Simulation summary

compound  space group  system  theory  remark  result  experiment
BiGe2S5Sb  No. 160  +3% uniaxial strain along [1-100]  rev-vdW-DF2  -  energy relative to the unstrained structure 3.645 meV atom⁻¹; tension-positive uniaxial stress 1.711 GPa  -
IrMo2Si4Zr  No. 6  -  DFT-PBEsol  -  V/N 14.7 Å3/atom  -
Cd3In  No. 221  -  DFT-PBEsol  -  ρ 8.629 g/cc; mean nearest-neighbour (NN) spacing 3.133 angstrom; unit cell dimension a 4.431 angstrom; In-site bond length averaged over the 12 nearest neighbours 3.133 angstrom  -
N2NbV  No. 25  -  SevenNet-l3i5 (machine-learned potential)  -  lowest ω_opt(Γ) (< 0 if imaginary) -108.7 cm-1  -
Cu3KO2  No. 166  -  DFT-PBEsol  -  formation energy from the elements -0.56 eV per atom  -
InB3N4  P-6m2  -  DFT (LDA)  -  V/N 11.4 Å3/atom  -
w-BN  P63mc  -0.8% biaxial strain in the (11-20) plane  GFN1-xTB (tight binding)  -  computed smallest direct gap 9.650 eV  BN (hexagonal (layered), P63/mmc): smallest direct gap = 6.42 eV (film, 300 K, photocurrent excitation spectroscopy)
GeSi2  No. 164  -3.6% biaxial strain in the (0001) plane  GFN1-xTB (tight binding)  -  V/N 21.5 Å3/atom  -
zinc blende SZn  -  -1% biaxial strain in the (001) plane  DFT-r2SCAN  -  computed smallest direct gap 2.876 eV  unstrained SZn (β, F-43m): band gap = 3.6 eV (0 K)
Ce2HfO6  No. 164  -  PBEsol0  -  computed smallest direct gap 4.092 eV  -
wurtzite ZnO  P63mc  -  r²SCAN+D3(BJ)-ATM  -  conduction-band effective mass 0.19 m_0  electron mass = 0.28 m_e (density-of-states)
Pt2SnSi  Pmn21  -  rev-vdW-DF2  -  formation energy from the elements -0.47 eV per atom  -
Ca3CdCrO6  No. 167  -  PBE+U  -  total magnetic moment per atom 0.00 μB/atom  -
AlBiO3  No. 160  -3% biaxial strain in the (0001) plane, other dimensions held  vdW-DF  -  computed smallest direct gap 2.992 eV  -
AlInSb2  No. 160  -  DFT-HSE06  doubtful: it includes the strain energy of another functional's geometry  E − E(F-43m ordering) 0.054 meV atom⁻¹  -
Cs3RbCl4  Cmmm  +2% biaxial strain in the (001) plane  DFT-PBE  -  energy relative to the unstrained structure 2.825 meV atom⁻¹; average in-plane stress (tensile positive) 0.703 GPa  -